Ag-Zr compound AgZr [P-3m1] by DFT-r2SCAN → room-temperature resistivity 57.4 micro-ohm cm
Y-Ag-Cd compound Y4AgCd [P4/mmm], at the lattice parameters of Y4AgIn by DFT-r2SCAN → electronic density of states near the Fermi level (within about 0.2 eV) 1.524 states/eV per atom, isotropically averaged Drude plasma energy 3.034 eV, intraband plasma energy for polarisation parallel to the basal plane 3.388 eV, Drude plasma frequency for light polarized along c 2.158 eV, direction-averaged ρλ 15.18 10⁻¹⁶ Ω m², ρ0λ within the basal plane 12.23 10⁻¹⁶ Ω m²
Hg4Se3Te [R3m] by DFT-r2SCAN → average volume per atom 31.0 A^3/atom
L12 Rh3Ta, [110]–[001] shear strain: +4.5% by DFT-HSE06 → min. optical phonon freq. at Γ (imag. as negative) 108.1 cm-1
CdAl2Te2Se2 [C2] by DFT-HSE06 → computed band gap 2.44 eV
cadmium mercury beryllium sulfide (CdHgBe4S6) [P3m1] by DFT (LDA) → hole effective mass (harmonic mean over directions) 0.639 m₀
strontium indium niobium oxide (Sr2InNbO6) [Fm-3m] by r2SCAN+D3(BJ)-ATM (remark: without LO-TO splitting) → ω_max(Γ) 866 cm-1
rubidium cesium phosphide (RbCs2P) [Fm-3m] by DD-r2SCANH → computed direct gap Eg,dir 2.124 eV
lead tin selenide (PbSn3Se4) [Cmmm] by DFT-PBEsol → ΔHf -0.47 eV per atom
GaAl3SbAs3 [R3m] by DFT-PBEsol → hole effective mass (harmonic mean over directions) 0.171 m₀, G_VRH 37.19 GPa, Young's modulus (Voigt–Reuss–Hill average) 93.97 GPa, C11 123.2 GPa, C12 41.50 GPa
ordered Cd0.6Hg0.4S [R3m], under uniaxial strain of -2% in the [0001] direction by r2SCAN+D3(BJ) → computed direct gap Eg,dir 0.592 eV
Föppl-structure LiO by HSE06+BSE → lowest direct exciton binding energy 2.556 eV, photon energy of the first optically allowed exciton resonance 3.739 eV
GaSbTa2O8 [P2] by DFT-PBEsol (remark: doubtful) → average electron effective mass 1.71 m₀
4H-SiC [P63mc], -0.5% biaxial strain in the (11-20) plane by MEAM (force field) → average volume per atom 10.3 A^3/atom [experiment: unstrained SiC (24-layer polytype, R3m): volume = 10.37 Å³/atom (diffraction)]
Ti-Mg compound Ti3Mg2 [R-3m] by DFT-PBEsol → min. optical phonon freq. at Γ (imag. as negative) 155.3 cm-1
Au2InGaO4 [P-6m2] by DFT-PBEsol (remark: without LO-TO splitting) → ω_max(Γ) 668 cm-1
Zr-Pt-Pd compound Zr2PtPd [Amm2] by DFT-r2SCAN → electronic density of states near the Fermi level (within about 0.2 eV) 0.454 states/eV per atom, mean Fermi speed 4.085 10⁵ m/s, isotropically averaged Drude plasma energy 3.636 eV, direction-averaged ρλ 18.76 10⁻¹⁶ Ω m²
platinum germanide (PtGe2) [Pnnm], (001) in-plane biaxial strain of +1% by DFT-HSE06 → average volume per atom 17.7 A^3/atom [experiment: unstrained PtGe2 (Pnnm): volume = 17.39 Å³/atom (diffraction)]
KAgZn3S3O [Cm] by DFT-r2SCAN → average electron effective mass 0.27 m₀
PdTeO4 [C2/c] by DFT-PBEsol (remark: doubtful) → lattice constant b 7.078 Å
Al2GaInP2Sb2 [P2], (001) in-plane biaxial strain of +2.4% by DFT-r2SCAN → average volume per atom 26.5 A^3/atom
B7AlN8 [P3m1] by DFT-r2SCAN → min. optical phonon freq. at Γ (imag. as negative) 134.5 cm-1, average κL at room temperature 246.7 W m-1 K-1, basal-plane (⊥ c) lattice thermal conductivity at room temperature 314.4 W m-1 K-1, c-axis lattice thermal conductivity at room temperature 111.2 W m-1 K-1, direction-averaged lattice contribution to the thermal conductivity at room temperature with every element isotopically pure 328.9 W m-1 K-1
rubidium bismuth indium chloride (RbBiIn2Cl6) [R3] by DFT-HSE06 → average electron effective mass 1.33 m₀
L10 FePt [P4/mmm], +2% uniaxial strain along [100] by HSE12s (remark: without LO-TO splitting) → ω_max(Γ) 215 cm-1
CdZn2STe2 [I-4m2], +1.5% uniaxial strain along [001] by DFT-HSE06 → min. optical phonon freq. at Γ (imag. as negative) 41.59 cm-1
magnesium chromium chloride (MgCrCl6) [R-3] by DFT-PBEsol → speed of sound (shear waves, polycrystal) 2.738 km/s, elastic Debye temperature θD 328.8 K
strontium bismuth oxide (Sr2BiO2) [I4/mmm] by DFT-HSE06 → ΔHf -1.51 eV per atom
Zr4Pt4PbGeSn2 [Cm] by WC → computed band gap 0.96 eV
zirconium nitride (ZrN) [P-62m], (0001) in-plane biaxial strain of +2.4% by DFT-r2SCAN → electronic density of states near the Fermi level (within about 0.2 eV) 0.657 states/eV per atom, energy relative to the unstrained structure 21.31 meV per atom, mean biaxial stress (tension positive) 10.53 GPa
titanium indium oxide (Ti3InO) [Pm-3m] by DFT-HSE06 → total magnetic moment per atom 0.74 μ_B/atom
ZnGdPtGe2 [I-4m2] by DFT-r2SCAN → ΔHf -0.72 eV per atom
Ta-W compound TaW2 [Fd-3m] by DFT-r2SCAN → calculated density 17.59 g/cm³, average distance from each atom to its closest neighbor 2.788 Å, lattice parameter along the a axis 7.456 Å, average distance from the W site to its 6 nearest neighbors 2.636 Å